Calculated properties

| Compound | Symmetry | Case | Method | Result | observed |
|---|---|---|---|---|---|
| Cu2InAlTeS3 | P1 | - | r2SCAN | lattice thermal conductivity in its best direction at 300 K by the Boltzmann equation in r2SCAN 5.48 W/(m K) | - |
| TiVO4 | P2/c | - | r2SCAN+U | calculated least direct gap 0.59 eV | - |
| Pb2(SO4)F2 | C2/c | - | HSE06 | calculated band gap 5.06 eV | - |
| Sc4SbS2 | Cmcm | - | r2SCAN, from the optical spectrum | plasma energy of the free electrons 2.12 eV | - |
| Ba2In2Se5 | Pbca | - | r2SCAN+rVV10 | electrons' distance to the next band at their edge 0.41 eV; holes' least distance to the next band, among the states near their edge 0.00 eV; hole mass in the lightest direction 0.50 mₑ; hole mass in the heaviest direction 2.32 mₑ; distance from the holes' edge to the other spin's 0.00 eV; holes' distance to the next band at their edge 0.19 eV | - |
| Cd2Mn3O8 | C2/m | - | Meep, on r2SCAN+U with the gap of HSE06 | wire-grid extinction ratio at 193 nm 28.6 dB; wire-grid transmittance at 193 nm 27 % | - |
| Mg2ZrO4 | C2/m | - | r2SCAN | share of the positive part of the expansion at 300 K that modes with a negative Grüneisen parameter cancel, by r2SCAN 1 %; mean linear thermal expansion at 300 K in the full quasi-harmonic approximation by r2SCAN 7.8 10⁻⁶/K; mismatch between 5 × 10⁻⁶/K and the mean linear thermal expansion from 300 to 1000 K by r2SCAN 4.29 10⁻⁶/K | - |
| LaZrSbO6 | P312 | (10-11) slab | r2SCAN | surface energy 1.01 J/m² | - |
| double perovskite Ba2MgWO6 | - | temperature: 300 | HSE06 | lattice thermal conductivity along c at 300 K by the Boltzmann equation in HSE06 6.59 W/(m K) | - |
| Al4Bi3As | P-43m | - | phonons at Γ and the response to a field (r2SCAN+rVV10) | static permittivity, as AMSET was given it 15.0; polar phonon's effective energy 31 meV | - |
| orthorhombic RuTe2 | - | - | r2SCAN | lattice thermal conductivity in its best direction at 300 K by the Boltzmann equation in r2SCAN 26.34 W/(m K) | - |
| ZrBr | R-3m | - | optB86b-vdW | volume 24.9 Å³ per atom | volume 24.86 Å³/atom (diffraction) |
| MgZn2S3 | Imm2 | - | r2SCAN+rVV10 | free path beyond which half of the heat is carried at 300 K by the Boltzmann equation in r2SCAN 230.8 nm; mean lattice thermal conductivity with one isotope of each element at 300 K by the Boltzmann equation in r2SCAN 18.03 W/(m K); share of the heat-carrying phonons' scattering that is by four-phonon collisions at 300 K by the Boltzmann equation in r2SCAN 10.3 % | - |
| NaHf3Te6 | P-3m1 | - | optB86b-vdW | formation energy -0.84 eV per atom | - |
| beta-GaAlO3 | - | - | HSE06 | lattice thermal conductivity in its best direction at 300 K by the Boltzmann equation in HSE06 35.28 W/(m K); rise in the lattice thermal conductivity in HSE06 at 300 K with one isotope of each element 1.47 % | - |
| CaZn2Sb2 | P-3m1 | - | vdW-DF-cx | magnetic moment 0.00 μB per atom | - |